Simulation summary

Calculations on an isolated sheet of ZrSnS2Se2 (Cm) (1 layer) with r²SCAN (remark: doubtful: it includes the strain energy of another functional's geometry) yield a ΔE_f of -1.01 eV/atom. With GGA-PBEsol, we obtain for the (001) facet of YCo2In (Pmma) (14.1 Å film) a density of states N(E) averaged over approximately E_F ± 0.2 eV of 1.320 states/eV per atom, a spin polarisation of the electronic states near the Fermi level of -49.26 % and a largest atomic spin magnetic moment of 1.304 Bohr magnetons. Calculations on the (110) facet of Mg2ZnS2Se (Cmc21) (12.0 Å film) with GGA-PBEsol yield an IP of 6.41 eV. With PBEsol+U, we obtain for the (100) facet of cesium uranate (I4/mmm) (10.9 Å film) an IP of 3.55 eV. Calculations on VMo2CrN4 (P3m1) with GGA-PBEsol (remark: without LO-TO splitting) yield a highest Γ-point phonon frequency of 659 cm-1. Calculations on Sc4FeGa (C2/c) with GGA-PBEsol (remark: without LO-TO splitting) yield a highest Γ-point phonon frequency of 277 cm-1. With HISS+SOC, we obtain for a (10-10) film of V2W (about 11 Å thick ({211} on the underlying cubic axes)) a work function φ of 3.80 eV. With r²SCAN+rVV10, we obtain for Mo2WPt6Ni3 (Cmmm) a density of states N(E) averaged over approximately E_F ± 0.4 eV of 1.067 states/eV per atom. With r²SCAN, we obtain for the neutral Xe_i defect in ordered YGa0.75Al0.25 (Pmm2) (32-atom cell) a maximum displacement of a host atom from its unrelaxed position of 0.377 Å. With LDA, we obtain for Ag substituting for Pt (next to 4 Co and 8 Fe) in Fe4CoPt3 (C2/m) (1 in 12) (remark: doubtful: the cells may differ in a second way, such as a distortion that only some of them made, so their differences needn't come from the stated change) a net spin magnetisation per cell of 55.67 Bohr magnetons and a largest atomic spin magnetic moment of 2.790 Bohr magnetons. With LDA, we obtain for Sb substituting for Si in Co2AlSi2 (P-3m1) (1 in 18) a density of states N(E) averaged over approximately E_F ± 0.4 eV of 0.313 states/eV per atom. Calculations on PbSi2 (P3m1) with LDA yield a density of states N(E) averaged over approximately E_F ± 0.4 eV of 0.137 states/eV per atom. With HISS, we obtain for the (100) facet of NbWMo4 (Cmm2) (7.9 Å film) (remark: doubtful: it includes the strain energy of another functional's geometry) a surface energy σ of 3.83 J m⁻². Calculations on the (010) facet of La6NSe3S2 (C2/m) (18.4 Å film) with r²SCAN yield a calculated bandgap of 0.00 eV. With r²SCAN, we obtain for SrRh2B2 (Fddd) a cell parameter a of 6.033 Å, a unit-cell edge length b of 9.396 Å, a lattice constant c of 10.64 Å, a crystal density of 6.939 g/cc, an average nearest-neighbor distance of 2.297 Å and a smallest interatomic separation of 2.104 Å. Experimentally, it has a = 5.989 Å (axes reordered to a<b<c, on the paper's own axes). With HISS, we obtain for V2In (I4/mmm) a bulk modulus of 158 GPa.